rock-salt InN
functional: PBE+D3(BJ)
average volume per atom: 13 A^3/atom
lab value: InN (P63mc): volume = 15.39 Å³/atom (diffraction)

Zn3InGaO6 (zinc indium gallium oxide) (R3m)
functional: SevenNet-l3i5+D3(BJ) (machine-learned potential)
average volume per atom: 12 A^3/atom

La2MoFeSn2 (P-4m2)
functional: SevenNet-0 (machine-learned potential)
average volume per atom: 25 A^3/atom

MoRe2O9 (P4/mmm), +2% biaxial strain in the (100) plane
functional: DFT-PBEsol
average volume per atom: 14 A^3/atom